[r²SCAN] cubic ordered Mg₀.₅Zn₀.₅ (Pm-3m, cubic): energy of formation = -0.07 eV/atom; vs experiment: Mg0.5Zn0.5 (phase not stated): formation enthalpy = -0.0867 eV/atom (298 K)
[r²SCAN] hexagonal RaAuBi (P-6m2, hexagonal): energy of formation = -0.84 eV/atom
[r²SCAN] rhombohedral K₄CdAs₂ (R-3m, rhombohedral): energy of formation = -0.55 eV/atom
[r²SCAN] tetragonal CoRh₃Ir₂P₃ (P4/nmm, tetragonal): energy of formation = -0.64 eV/atom
[r²SCAN] tetragonal RbLiWO₄ (I-4, tetragonal): energy of formation = -2.41 eV/atom
[r²SCAN] hexagonal ZnAl₃As₄ (P6₃mc, hexagonal): energy of formation = -0.44 eV/atom
[r²SCAN] LiMgHfPd (P4/nmm): energy of formation = -0.41 eV/atom
[GGA-PBE] Os (P63/mmc): energy of formation = 0.00 eV/atom
[HSE06+D3] rhombohedral gallium(II) sulfide (GaS) (R-3m, rhombohedral): energy of formation = -0.76 eV/atom; vs experiment: GaS (P63/mmc): formation enthalpy = -210 kJ/mol (298 K)
[r²SCAN] rhombohedral RbLaO₂ (R-3m, rhombohedral): energy of formation = -2.84 eV/atom
[r2SCAN+rVV10] rhombohedral Y₂Rh₃Ge (R-3m, rhombohedral): energy of formation = -0.93 eV/atom
[r²SCAN] monoclinic CaLa₂TiO₆ (P2₁/c, monoclinic): energy of formation = -3.58 eV/atom